MACE-MPA-0 (machine-learned potential) run on MnPtFe6 (P-6m2) finished: enthalpy of formation = 0.05 eV per atom
GGA-PBEsol run on Hf2PdSi2 (C2/m) finished: lowest Γ-point phonon frequency excluding acoustic modes (imaginary reported as negative) = 91.94 cm⁻¹
rVV10 run on PbGeBr4 (C2/m) (remark: without LO-TO splitting) finished: highest phonon wavenumber at q = 0 (without LO–TO splitting) = 153 cm⁻¹
GGA-PBEsol run on MnNi2In3 (P4/mmm), at 4.5 GPa finished: cell volume per atom = 15.0 Å^3/atom
GAM run on TiZrTaSe6 (P3m1) finished: near-Fermi-level density of states (DOS, window half-width ≈ 0.2 eV) = 0.408 states/eV per atom
HSE run on CsNiO2 (Cmcm), spins alternating (010) planes finished: magnetization M = 0.00 μB/atom
HISS run on SrNiSn2Ge (I4mm) (remark: without LO-TO splitting) finished: highest phonon wavenumber at q = 0 (without LO–TO splitting) = 235 cm⁻¹
GGA-PBEsol run on Rb2O (Pnma) finished: cell volume per atom = 23.5 Å^3/atom [lab value: Rb2O (Fm-3m): volume 25.52 Å³/atom (diffraction)]
GGA-PBEsol run on Cs3SeO4F (I4/mcm) finished: cell volume per atom = 21.8 Å^3/atom
EAM (force field) run on Cu3Ag (P6_3/mmc) (remark: without LO-TO splitting) finished: highest phonon wavenumber at q = 0 (without LO–TO splitting) = 227 cm⁻¹
GGA-PBEsol run on CsNpCuS3 (Cmcm), +2% uniaxial strain along [010] finished: cell length a = 3.909 angstrom, unit cell dimension b = 15.41 angstrom, lattice parameter c = 10.05 angstrom, theoretical density = 5.811 g/cc, average nearest-neighbor distance ⟨dNN⟩ = 2.552 angstrom, shortest bond length from S to its first coordination sphere = 2.274 angstrom [lab value: CsNpCuS3 (Cmcm): a = 3.964, b = 15.162, c = 10.203 Å (100 K, diffraction, on the paper's own axes)]
GGA-PBEsol run on In2Ga2ZnCuO8 (Pm), +2% uniaxial strain along [010], other dimensions held finished: near-Fermi-level density of states (DOS, window half-width ≈ 0.4 eV) = 0.160 states/eV per atom, spin polarisation near the Fermi level = -80.81 %, largest single-site spin moment (m_max) = 0.608 μB, energy relative to the unstrained structure = 2.724 meV per atom, uniaxial stress σ (positive in tension) = 4.287 GPa
HSE run on ZrTiSe3Te (Cm), at 3 GPa finished: calculated electronic band gap = 0.00 eV
GGA-PBEsol run on HfTi2Cu4Si4 (Imm2), -1% biaxial strain in the (010) plane finished: calculated electronic band gap = 0.00 eV
r2SCAN+D3(BJ) run on Y2GeCl2 (R-3m) finished: cell volume per atom = 26.2 Å^3/atom
GGA-PBEsol run on Mn4PtPdNi2 (Cmmm), at 10 GPa finished: cell volume per atom = 11.4 Å^3/atom
PET-OMat-S (machine-learned potential) run on AuCu6In (P-6m2) finished: cell volume per atom = 13.8 Å^3/atom
MS-PBEl run on MoPt2 (Immm), +2% biaxial strain in the (010) plane, other dimensions held finished: calculated electronic band gap = 0.00 eV
r²SCAN run on FeCo3Si2 (Cm), Cm order with 53% unlike pairs (remark: doubtful) finished: energy per atom referenced to the C2/m-ordered phase with 47% unlike pairs = 155.8 meV per atom
r²SCAN run on Pb3MgS4 (P4/mmm), +3% biaxial strain in the (001) plane finished: effective mass of electrons = 0.19 m0
PET-MAD-S 1.6 (machine-learned potential) run on Rb2MgCaF6 (Fm-3m) finished: longitudinal sound speed in the polycrystalline material = 5.367 km s⁻¹, S-wave velocity of the polycrystalline material = 2.999 km s⁻¹, Debye temperature (elastic) = 400.6 K
HSE run on HfTiNbSn (P4mm), +1.6% biaxial strain in the (001) plane, other dimensions held finished: near-Fermi-level density of states (DOS, window half-width ≈ 0.2 eV) = 0.458 states/eV per atom, average Fermi velocity = 5.034 10⁵ m/s, energy relative to the unstrained structure = 9.281 meV per atom, mean in-plane stress (negative in compression) = 4.491 GPa
GGA-PBEsol run on Ga5P2As3 (I-4m2) finished: direction-averaged hole mass mh (harmonic mean) = 0.139 m0
MACE-MPA-0 (machine-learned potential) run on Ta4Co7Ag (R-3m) finished: single-crystal elastic constant C44 = 67.13 GPa, Voigt-Reuss-Hill Poisson ratio ν_VRH = 0.343, longitudinal sound speed in the polycrystalline material = 4.925 km s⁻¹, S-wave velocity of the polycrystalline material = 2.409 km s⁻¹, Debye temperature (elastic) = 339.6 K
r2SCAN+D3(BJ) run on HfW2Se8 (P-3m1) finished: calculated minimum direct energy gap = 0.704 eV
HSE03 run on In2Ga2PAs3 (F-43m) finished: calculated electronic band gap = 0.56 eV
WC run on Ti3VAl2N2 (P-6m2) finished: near-Fermi-level density of states (DOS, window half-width ≈ 0.4 eV) = 0.502 states/eV per atom
PET-OMAD-S+D3(BJ) (machine-learned potential) run on Be3ZnTe3S (R3m) finished: cell volume per atom = 20.6 Å^3/atom
HSE run on In2Al3AsSb4 (R3m), on the lattice of In2Ga3AsSb4 finished: calculated electronic band gap = 0.56 eV
EAM (force field) run on TiNi5Cu2 (I4/mmm), +1.6% biaxial strain in the (001) plane, other dimensions held finished: energy relative to the unstrained structure = 5.349 meV per atom, mean in-plane stress (negative in compression) = 4.177 GPa
r²SCAN run on RbKNb2O6 (Amm2) finished: cell volume per atom = 13.4 Å^3/atom
GGA-PBEsol run on Co2Pd2Ni (I4mm) finished: cell volume per atom = 12.2 Å^3/atom